{"compound": "trigonal ordered In0.5Al0.5P", "space_group": "P3m1", "system": "cell parameters taken from GaAlP2", "method": "PET-MAD-S 1.6 (machine-learned potential)", "elastic constant C44 [GPa]": 25.16}
{"compound": "w-InN", "method": "GGA-PBE", "remark": "doubtful", "elastic constant C44 [GPa]": 46.72, "Poisson's ratio (Hill average)": 0.313, "Vickers hardness (empirical estimate) [GPa]": 7.985, "longitudinal speed of sound in a polycrystal [km/s]": 5.388, "transverse speed of sound in a polycrystal [km/s]": 2.811, "elastic Debye temperature [K]": 371.7, "experiment": "Vickers hardness = 11.2 GPa, Debye temperature = 660 K (wurtzite, calorimetric, calorimetry); InN (P63mc): C44 = 55 GPa (film, grazing-incidence inelastic x-ray scattering)"}
{"compound": "trigonal ordered Sn0.5Ge0.25Si0.25", "space_group": "P3m1", "method": "GFN1-xTB (tight binding)", "elastic constant C44 [GPa]": 17.54, "Poisson's ratio (Hill average)": 0.353, "Vickers hardness (empirical estimate) [GPa]": 3.216, "longitudinal speed of sound in a polycrystal [km/s]": 4.319, "transverse speed of sound in a polycrystal [km/s]": 2.060, "elastic Debye temperature [K]": 227.3}
{"compound": "hexagonal CrTiZrC", "space_group": "P-6m2", "method": "PET-OMat-S (machine-learned potential)", "elastic constant C44 [GPa]": 40.60}
{"compound": "trigonal CdSn2SeTe2", "space_group": "P3m1", "method": "GGA-PBEsol", "elastic constant C44 [GPa]": 25.99, "Poisson's ratio (Hill average)": 0.324, "longitudinal speed of sound in a polycrystal [km/s]": 3.462, "transverse speed of sound in a polycrystal [km/s]": 1.765, "elastic Debye temperature [K]": 193.6}
{"compound": "trigonal Mo2WN3", "space_group": "P-3m1", "method": "MACE-MPA-0 (machine-learned potential)", "elastic constant C44 [GPa]": 204.5}
{"compound": "rhombohedral SbIn3O6", "space_group": "R3", "method": "SevenNet-0 (machine-learned potential)", "elastic constant C44 [GPa]": 44.46, "Poisson's ratio (Hill average)": 0.344, "longitudinal speed of sound in a polycrystal [km/s]": 5.064, "transverse speed of sound in a polycrystal [km/s]": 2.470, "elastic Debye temperature [K]": 345.1}
{"compound": "rhombohedral SnSb7", "space_group": "R3m", "method": "MACE-MPA-0 (machine-learned potential)", "elastic constant C44 [GPa]": 5.57, "Poisson's ratio (Hill average)": 0.361, "longitudinal speed of sound in a polycrystal [km/s]": 2.719, "transverse speed of sound in a polycrystal [km/s]": 1.268, "elastic Debye temperature [K]": 133.5}
{"compound": "tetragonal ordered Ga0.5Al0.5Sb", "space_group": "P-4m2", "method": "CHGNet 0.3.0 (machine-learned potential)", "elastic constant C44 [GPa]": 8.18, "Poisson's ratio (Hill average)": 0.436, "Vickers hardness (empirical estimate) [GPa]": 0.851, "longitudinal speed of sound in a polycrystal [km/s]": 3.248, "transverse speed of sound in a polycrystal [km/s]": 1.091, "elastic Debye temperature [K]": 119.2, "experiment": "Ga0.5Al0.5Sb (alloy, F-43m): Knoop hardness = 335 kgf/mm² (polycrystal)"}
{"compound": "rhombohedral ZrNb2TaN4", "space_group": "R3m", "method": "PET-MAD-S 1.6 (machine-learned potential)", "elastic constant C44 [GPa]": 150.3, "Poisson's ratio (Hill average)": 0.317, "longitudinal speed of sound in a polycrystal [km/s]": 6.226, "transverse speed of sound in a polycrystal [km/s]": 3.221, "elastic Debye temperature [K]": 480.3}
{"compound": "TaSiC2", "space_group": "P3m1", "system": "P3m1 order with 38% unlike pairs", "method": "PET-OMAD-S (machine-learned potential)", "elastic constant C44 [GPa]": 54.82, "highest zone-centre vibration of the computed cell [cm⁻¹]": 792.0, "energy relative to the P3m1 order with 25% unlike pairs [meV/atom]": 35.26}
{"compound": "trigonal ordered Cd0.5Zn0.5S", "space_group": "P3m1", "system": "cell parameters taken from CdZnSe2", "method": "Stillinger-Weber (force field)", "elastic constant C44 [GPa]": 32.23, "Poisson's ratio (Hill average)": 0.216, "longitudinal speed of sound in a polycrystal [km/s]": 5.007, "transverse speed of sound in a polycrystal [km/s]": 3.012, "elastic Debye temperature [K]": 338.8}
{"compound": "alpha-PbCsBr3", "method": "PBEsol+D3", "elastic constant C44 [GPa]": 6.41, "Poisson's ratio (Hill average)": 0.304, "longitudinal speed of sound in a polycrystal [km/s]": 2.920, "transverse speed of sound in a polycrystal [km/s]": 1.550, "elastic Debye temperature [K]": 151.8, "experiment": "C44 = 2.45 GPa (at 420 K, by inelastic neutron scattering, on a single crystal)"}
{"compound": "tetragonal CSi5", "space_group": "I-4m2", "method": "GFN1-xTB (tight binding)", "elastic constant C44 [GPa]": 72.35}
{"compound": "rhombohedral Sc2GaLaO6", "space_group": "R3", "method": "MACE-MPA-0+D3(BJ) (machine-learned potential)", "elastic constant C44 [GPa]": 63.32, "Poisson's ratio (Hill average)": 0.313, "longitudinal speed of sound in a polycrystal [km/s]": 6.717, "transverse speed of sound in a polycrystal [km/s]": 3.502, "elastic Debye temperature [K]": 508.7}
{"compound": "trigonal ordered In0.5Ga0.5P", "space_group": "P3m1", "system": "cell parameters taken from InGaAs2", "method": "PET-OMat-S (machine-learned potential)", "elastic constant C44 [GPa]": 29.43, "Poisson's ratio (Hill average)": 0.123, "longitudinal speed of sound in a polycrystal [km/s]": 4.487, "transverse speed of sound in a polycrystal [km/s]": 2.941, "elastic Debye temperature [K]": 320.7}